compound; symmetry; theory; result; measured
pyrochlore Y2Hf2O7; Fd-3m; DFT-HSE06; calculated band gap 4.80 eV; -
MnPt5Si; P4/mmm; DFT-r2SCAN; "mean Bader charge (Mn) 1.14 e; mean Bader charge (Pt) -0.56 e; mean Bader charge (Si) 1.65 e"; -
AgIn(SO4)2; R-3; DFT-r2SCAN; "nearest neighbours (S–O) 1.45 Å; nearest neighbours (In–O) 2.15 Å; nearest neighbours (Ag–O) 2.82 Å"; -
MoNiPt6; P4/mmm; DFT-r2SCAN; "magnetisation 0.040 T; spin polarisation at Fermi level 13 %"; -
inverse spinel CuGa2O4; P4122; r2SCAN+U; net moment 0.00 μB per atom; -
Y2Mg3Ni2; C2/m; DFT-r2SCAN; "wavelength (dip in reflectance) 550 nm; reflectance (dip in reflectance) 53 %"; -
BaYFe4O7; C2; r2SCAN+U; density 5.21 g/cm³; -
SrMgPdZn; R3m; DFT-r2SCAN; "width of hyperbolic range 0.00 eV; mean interband ε2 from 800 to 2500 nm 29"; -
TiPd4Zn2Ga; P4/mmm; DFT-r2SCAN; "states at the Fermi level per eV per atom of its element (Ti 3d) 1.39; states at the Fermi level per eV per atom of its element (Pd 4d) 0.22; states at the Fermi level per eV per atom of its element (Zn 3d) 0.007; states at the Fermi level per eV per atom of its element (Ga 4s) 0.071; states at the Fermi level per eV per atom of its element (Ga 4p) 0.36"; -
LaPt4Zn; Cmmm; DFT-r2SCAN; states at the Fermi level 0.42 per eV per atom; -
Li3SrVN3; R-3; DFT-r2SCAN; "energy above hull 16 meV/atom; cohesive energy 4.21 eV/atom; density 3.47 g/cm³"; -
YIr3Zn2; P6/mmm; DFT-r2SCAN; "nearest neighbours (Ir–Zn) 2.53 Å; nearest neighbours (Y–Zn) 3.11 Å"; -
Tl2MnBr3F; Immm; r2SCAN+U+rVV10 shifted to the HSE06 gap; "refractive index at long wavelengths 2.15; electronic permittivity 4.62; refractive index at 589 nm 2.25; birefringence at long wavelengths 0.096; birefringence at 589 nm 0.102; Abbe number 15"; -
CaMn7O12; Im-3; r2SCAN+U; "shear modulus 79.5 GPa; Young's modulus 210 GPa; Poisson ratio 0.32; density 5.08 g/cm³; hydrostatic bulk modulus 198 GPa; universal anisotropy index 0.06"; CaMn7O12 (rhombohedral quadruple perovskite, R-3): bulk modulus 190 GPa (single crystal, 300 K, high-pressure single-crystal XRD)
KBaHI2; P4/nmm; r2SCAN+rVV10; mean electron mass 0.64 electron masses; -
BaCaZnSe3; Cmcm; r2SCAN+rVV10; "gap slope with pressure -57.9 meV/GPa; calculated gap slope with log volume 2.25 eV; calculated least direct gap slope with log volume 1.10 eV; hydrostatic bulk modulus 38.9 GPa"; -